Formula; Space group; Case; Theory; Remark; Average volume per atom [Å^3/atom]; expt.
L12 ScPd3; -; -; LDA; -; 15; volume 15.79 Å³/atom (diffraction)
FePtB; Ima2; -; PBEsol; -; 11; -
KNaBr3; R-3c; -; PBE+D4; -; 32; -
SnWO5; Amm2; (010) in-plane biaxial strain of +2%; r2SCAN; -; 14; -
TiMo6; Fmmm; -; SevenNet-l3i5 (machine-learned potential); -; 16; -
InAlN2; Cm; -; PBE; -; 13; -
MgS; F-43m; -; PBE; -; 23; MgS (Fm-3m): volume 17.61 Å³/atom (diffraction)
Ag3SI (silver sulfide iodide); R3; -; r2SCAN; -; 24; volume 23.27 Å³/atom (diffraction)
ordered In0.5Ga0.5N; P3m1; -; PET-OMat-S+D3(BJ) (machine-learned potential); -; 14; -
BiSbTe3; Cm; Cm-ordered, unlike-pair fraction 48%; PET-OMat-S+D3(BJ) (machine-learned potential); -; 33; -
ordered InSe0.5S0.5; P3m1; P3m1-ordered, unlike-pair fraction 33%; PBE+D3(BJ); -; 28; -
Sr2PbSnF8; P4mm; -; SevenNet-l3i5+D3(BJ) (machine-learned potential); -; 16; -
rock-salt yttrium monosulfide; -; -; PET-OMat-S (machine-learned potential); -; 21; volume 20.65 Å³/atom (diffraction)
AuFeSe2; Amm2; -; SevenNet-0 (machine-learned potential); -; 23; -
BP (boron phosphide); P-6m2; (0001) in-plane biaxial strain of -1%; rev-vdW-DF2; -; 16; unstrained BP (F-43m): volume 11.77 Å³/atom (diffraction)
Cu2GaInO4; P-3m1; -; SevenNet-0 (machine-learned potential); -; 13; -
InAl2As3; Imm2; -; GFN1-xTB (tight binding); -; 23; -
MoSeTe; P-3m1; -; r2SCAN+D3(BJ); -; 23; -
MgZnSeTe; Pmm2; -; PBEsol; -; 27; -
ordered In0.75Ga0.25N; Pm; (001) in-plane biaxial strain of +2%; PET-OMAD-S (machine-learned potential); -; 15; -
Ga6InAlN8; P-42m; -; PET-OMAD-S (machine-learned potential); -; 12; -
Mn2P2O7 (manganese pyrophosphate); P2_1/c; (001) in-plane biaxial strain of -1.6%; MACE-MPA-0 (machine-learned potential); not the ground state; 12; unstrained Mn2P2O7 (C2/m): volume 11.45 Å³/atom (diffraction)
AlSb; Pa-3; -; PBEsol; -; 27; AlSb (F-43m): volume 28.86 Å³/atom (diffraction)
body-centered tetragonal zinc oxide; -; -; LDA; -; 12; ZnO (P63mc): volume 11.90 Å³/atom (293 K, diffraction)
SnTaS2Se2; P3m1; -; PBE+D3(BJ); -; 21; -
In2AlGaAs4; Pm; (010) in-plane biaxial strain of +0.75%; PBE; -; 27; -
Ca2ZnP2; I4/mmm; -; PBEsol; -; 25; -
wurtzite zinc selenide; P6_3mc; -; PBEsol; -; 22; volume 22.39 Å³/atom (diffraction)
MnP-type nickel monosilicide; -; under 8 GPa; PET-OMAD-S (machine-learned potential); -; 11; NiSi (Pnma) at ambient pressure: volume 12.10 Å³/atom (diffraction)
Ti3NiSi4; Pm; -; PBEsol; -; 14; -
HfGeTi2O8; P422; -; PET-OMat-S (machine-learned potential); -; 10; -
SmMn12C6; R-3m; -; PBE; -; 10; -